1. Li2MnO2F (space group Cc): HSEsol net magnetic moment μ 0.67 μ_B/atom
2. W2MoReS8 (space group Pmm2, orthorhombic): LDA near-Fermi-level density of states (DOS, window half-width ≈ 0.4 eV) 0.232 states/eV per atom
3. CaPb2Sb2 (space group I4/mmm, tetragonal), pressurized to 4 GPa: PBEsol near-Fermi-level density of states (DOS, window half-width ≈ 0.2 eV) 0.447 states/eV per atom
4. HfNbCN (space group R3m, rhombohedral): SevenNet-l3i5 (machine-learned potential) average volume per atom 11.7 Å3/atom
5. Rb5Cl3Br2 (space group Immm), +1% biaxial strain in the (001) plane: optB88-vdW average volume per atom 37.8 Å3/atom
6. Ti4SSe7, sheet, lattice fixed to that of Sn4SSe7: PBE ionization energy 5.78 eV
7. Mg5HgSTe2Se3 (space group Cm, monoclinic), under biaxial strain of +1.2% in the (100) plane: PBEsol hole effective mass mh* harmonically averaged over directions 0.405 m_0, strain-induced change in total energy 1.370 meV/atom, ⟨σ∥⟩ (tension positive) 0.663 GPa
8. LiAgMnF6 (space group P-3): r2SCAN largest atomic spin magnetic moment 2.850 μB
9. rock-salt HfN (space group Fm-3m): rSCAN average volume per atom 11.6 Å3/atom [experiment: volume 11.53 Å³/atom (diffraction)]
10. BaSrZr2O6 (space group Amm2), -1% biaxial strain in the (001) plane: PBEsol unit-cell parameter a 8.234 Å, b-axis length 5.825 Å, unit cell dimension c 5.945 Å, density 5.864 g/cm³, mean nearest-neighbor separation 2.199 Å, minimum first-shell distance around O 2.039 Å
11. TiTaMo4 (space group P2/m, monoclinic), under biaxial strain of +0.75% in the (001) plane: revPBE near-Fermi-level density of states (DOS, window half-width ≈ 0.2 eV) 0.794 states/eV per atom
12. Ti7CN6 (space group R-3m, rhombohedral), under uniaxial strain of +2.4% in the [0001] direction: r2SCAN near-Fermi-level density of states (DOS, window half-width ≈ 0.4 eV) 0.393 states/eV per atom, strain-induced change in total energy 7.511 meV/atom, applied uniaxial stress (σ > 0 for tension) 10.61 GPa
13. BiIn3O6 (space group R3, rhombohedral): PW91 (remark: doubtful: it includes the strain energy of another functional's geometry) formation energy from the elements -1.42 eV/atom
14. Cu2PbSnS5 (space group P3m1, trigonal): rev-vdW-DF2 formation energy from the elements -0.29 eV/atom
15. high quartz (SiO2), +4.5% biaxial (0001) strain at constant perpendicular cell length: PBE (remark: doubtful) hole effective mass mh* harmonically averaged over directions 2.777 m_0
16. CdTl2SnSb4 (space group Cm, monoclinic): PET-OMAD-S (machine-learned potential) (remark: without LO-TO splitting) highest optical phonon frequency at Γ 176 cm⁻¹
17. MgMnO2 (space group C2/m), on the lattice of CdMnO2: PBE largest atomic spin magnetic moment 4.466 μB
18. Li6NbAsO8 (space group P2, monoclinic), under uniaxial strain of +3% in the [010] direction: RPBE (remark: doubtful) hole effective mass mh* harmonically averaged over directions 2.056 m_0
19. GeCTe4 (space group C2, monoclinic), pressurized to 3 GPa: r2SCAN near-Fermi-level density of states (DOS, window half-width ≈ 0.4 eV) 0.347 states/eV per atom
20. CrCo3Si4 (space group R3): PET-OMat-S (machine-learned potential) minimum optical phonon frequency ω_min at the Γ point (imaginary modes negative) 175.6 cm⁻¹
21. TlScTi2S6 (space group Pmm2, orthorhombic): PBE0 theoretical minimum direct band gap 1.904 eV
22. Al3Sb2As (space group I-4m2, tetragonal): PET-OMat-S (machine-learned potential) average volume per atom 27.9 Å3/atom
23. anti-CdCl2-type Cs2O (space group R-3m, rhombohedral): WC average electron effective mass 0.36 m_0
24. B6N5P (space group R32, rhombohedral): rSCAN hole effective mass mh* harmonically averaged over directions 0.482 m_0
25. Na3Ag3NiO4 (space group P6_3mc, hexagonal): PBE+U formation energy from the elements -0.87 eV/atom
26. PbGeC14 (space group Imm2, orthorhombic): PBE formation energy from the elements 1.16 eV/atom
27. Fe3CoNi8 (space group Pmmm, orthorhombic), under biaxial strain of -0.75% in the (100) plane: PBEsol maximum first-shell Fe–neighbour separation r_max 2.471 Å, εzz (z normal to the (100) plane) 0.862 %
28. Hg2BiBr (space group R-3m), at 2 GPa: PBE near-Fermi-level density of states (DOS, window half-width ≈ 0.2 eV) 0.465 states/eV per atom, average vF 6.103 10⁵ m/s
29. 4H-SnS2: LDA (remark: doubtful: it includes the strain energy of another functional's geometry) relative total energy (Fd-3m phase taken as zero) -5.56 meV/atom
30. Co2Pd3Ni3Ge8 (space group Pm, monoclinic), under biaxial strain of +0.8% in the (100) plane: PBE maximum first-shell Co–neighbour separation r_max 2.988 Å, εzz (z normal to the (100) plane) -0.858 %
31. rock-salt LiBr: PBE+D3(BJ) ν (Hill average) 0.227, polycrystalline longitudinal elastic wave velocity vl 4.030 km s⁻¹, vt (polycrystal) 2.395 km s⁻¹, θD from elastic constants 293.2 K [experiment: Poisson's ratio 0.256 (298 K, isotropic value quoted from compiled elastic data), longitudinal speed of sound 3.621 km/s (isotropic speed), transverse speed of sound 2.07 km/s (at 298 K), Debye temperature 246.8 K (NaCl structure, from elastic constants)]
32. NaLiNb2O6 (space group R3, rhombohedral), under biaxial strain of +2% in the (0001) plane: PBE theoretical minimum direct band gap 3.005 eV